Cr5Re2 (I4/mmm) / r2SCAN / mass density 12.23 g/cc / mean nearest-neighbour (NN) spacing 2.475 Å / unit-cell parameter a 2.864 Å / c lattice constant 20.92 Å / average nearest-neighbor distance at the 13-coordinate Re site 2.731 Å
tetragonal MgPd6Ga (P4/mmm) / PBEsol / mass density 10.39 g/cc / mean nearest-neighbour (NN) spacing 2.719 Å / unit-cell parameter a 3.888 Å / c lattice constant 7.742 Å / average nearest-neighbor distance at the 12-coordinate Pd site 2.745 Å
triclinic C5H4P2O3Se2 (P-1) / HSE06+D3 / mass density 2.219 g/cc / mean nearest-neighbour (NN) spacing 1.389 Å / unit-cell parameter a 6.454 Å / lattice constant b 8.060 Å / c lattice constant 10.15 Å / average nearest-neighbor distance at the 2-coordinate P site 1.411 Å
monoclinic Mn2Pt2Ni5 (C2/m) / PBEsol / mass density 12.08 g/cc / mean nearest-neighbour (NN) spacing 2.482 Å / unit-cell parameter a 13.04 Å / lattice constant b 2.654 Å / c lattice constant 6.879 Å / cell angle beta (conventional cell) 113.7 °
tetragonal ZrRu2Si3 (I4/mmm) / r2SCAN / mass density 6.481 g/cc / mean nearest-neighbour (NN) spacing 2.445 Å / unit-cell parameter a 4.070 Å / c lattice constant 23.36 Å / average distance from the Ru site to its first coordination shell 2.343 Å
half-Heusler YNiSb / PBEsol / mass density 7.252 g/cc / mean nearest-neighbour (NN) spacing 2.716 Å / unit-cell parameter a 6.272 Å / average nearest-neighbor distance at the 4-coordinate Y site 2.716 Å; vs observed: a = 6.312 Å (diffraction)
orthorhombic YGeNO2 (Imma) / r2SCAN / mass density 6.404 g/cc / mean nearest-neighbour (NN) spacing 1.998 Å / unit-cell parameter a 5.313 Å / lattice constant b 7.412 Å / c lattice constant 5.466 Å / average nearest-neighbor distance at the 5-coordinate Y site 2.367 Å
Ti2ZrMoS8 (P2/m) / rVV10 / mass density 3.709 g/cc / mean nearest-neighbour (NN) spacing 2.466 Å / unit-cell parameter a 6.029 Å / lattice constant b 3.465 Å / c lattice constant 11.56 Å / cell angle beta (conventional cell) 90.14 °
cubic NaScTa2O6 (Fm-3m) / PBEsol / mass density 7.070 g/cc / mean nearest-neighbour (NN) spacing 2.140 Å / unit-cell parameter a 7.905 Å / average nearest-neighbor distance at the 12-coordinate Sc site 2.795 Å
cubic FeIr3 (Pm-3m), uniaxially strained by -1.6% along [001] / PBEsol / mass density 19.73 g/cc / mean nearest-neighbour (NN) spacing 2.651 Å / smallest first-neighbour distance of iron 2.651 Å / maximum distance from Fe to its first-shell neighbors 2.679 Å / average lateral strain 0.531 %; vs observed: unstrained FeIr3 (chengdeite, Pm-3m): density 19.3 g/cm³ (X-ray density)
hexagonal magnesium sulfide (P63mc) / PBEsol / mass density 2.078 g/cc / mean nearest-neighbour (NN) spacing 2.444 Å / unit-cell parameter a 4.008 Å / c lattice constant 12.96 Å / average nearest-neighbor distance at the 4-coordinate Mg site 2.446 Å; vs observed: MgS (cubic, Fm-3m): density 2.68 g/cm³ (298 K)
tetragonal Ca2TeSe (P4/mmm) / r2SCAN / mass density 4.373 g/cc / mean nearest-neighbour (NN) spacing 3.282 Å / unit-cell parameter a 5.354 Å / c lattice constant 3.798 Å / average nearest-neighbor distance at the 8-coordinate Ca site 3.282 Å